Simulation summary

Cs3SiTe3 (C2/m) was studied in r2SCAN, where its magnetic moment equals 0.00 μB per atom. Within r²SCAN+rVV10, triclinic Au$_2$VSb (No. 2) is found to have a volume of 19.2 Å³ per atom. Within r2SCAN, Ca3O2 (P4/nmm) is found to have a volume of 18.6 Å³ per atom. Within r2SCAN, orthorhombic CaTaWC (No. 38) is found to have a formation energy of -0.23 eV per atom. BiCu4O3 (P-1) (no spin) was studied in r²SCAN+rVV10, where its volume equals 13.2 Å³ per atom. Within r²SCAN+rVV10, monoclinic HgZn$_3$Se$_3$S (No. 8) is found to have a magnetic moment of 0.00 μB per atom. monoclinic CaAl$_2$TaS$_6$ (No. 10) was studied in r²SCAN+rVV10, where its magnetic moment equals 0.00 μB per atom. Within r²SCAN+rVV10, BiAl2O5 (Pnma) is found to have a volume of 10.7 Å³ per atom. Within r2SCAN, monoclinic ZnMo$_2$O$_7$ (No. 15) is found to have a density of 5.27 g/cm³, an energy above competing phases of 17 meV/atom and a cohesive energy of 5.26 eV/atom. Within r2SCAN, SrGa2Si2O8 (P21/c) is found to have a density of 3.79 g/cm³, an energy above competing phases of -26 meV/atom and a cohesive energy of 5.82 eV/atom. hexagonal FeCo (No. 194) was studied in r2SCAN, where its bulk modulus equals 189 GPa. Measurements on FeCo (Pm-3m) find a bulk modulus of 188 GPa (300 K). monoclinic MnZr$_3$N$_5$ (No. 10) was studied in r²SCAN+rVV10, where its volume equals 13.3 Å³ per atom. Within r2SCAN, monoclinic Y$_2$Mg$_3$C$_3$ (No. 11) (no spin) is found to have a volume of 18.3 Å³ per atom. orthorhombic Zr$_2$Zn$_2$In (No. 65) (no spin) was studied in r2SCAN, where its density equals 7.53 g/cm³, its cohesive energy equals 3.76 eV/atom and its states at Fermi level equals 0.447 per eV per atom. Within r2SCAN, orthorhombic Ta$_2$PtSn$_3$ (No. 65) is found to have a formation energy of -0.03 eV per atom. cubic Zr$_2$FeZn (No. 225) was studied in PBEsol, where its magnetic moment equals 0.11 μB per atom. Within HSE06, monoclinic K$_3$BiO$_4$ (No. 13) is found to have a theoretical least direct gap of 2.64 eV. Within r²SCAN+DMFT at 600 K with a fixed double counting, cubic Ti$_3$Mn$_3$Sn$_2$ (No. 224) (double counting: fixed, bands: r2scan, kelvin: 600) is found to have a magnetic ions' share of the states at the poorer edge of the gap by DMFT, taken as 0 if there is no gap or a wide band sets it of 0.00 %. monoclinic Sr$_2$Mg$_3$S$_5$ (No. 12) was studied in r2SCAN, where its volume equals 21.8 Å³ per atom. Within r2SCAN, ZrCrFe (Cmcm) is found to have a shear modulus of 64 GPa and a Young's modulus of 156 GPa. orthorhombic SrCdAlF$_7$ (No. 62) was studied in r²SCAN+rVV10, where its density equals 4.52 g/cm³, its energy above competing phases equals 22 meV/atom and its cohesive energy equals 4.93 eV/atom. Within r2SCAN, TiV3B8 (P6/mmm) is found to have a bulk modulus of 286 GPa. Within r²SCAN+U, Ni2P2O7 (Cc) is found to have a largest atomic moment of 1.73 μB, a magnetisation of 0.00 T and a lead of parallel spins over the best other order of -1 meV per magnetic atom. tetragonal FeCrF$_7$ (No. 87) was studied in r²SCAN+U+rVV10, where its density equals 3.68 g/cm³ and its energy above competing phases equals 19 meV/atom.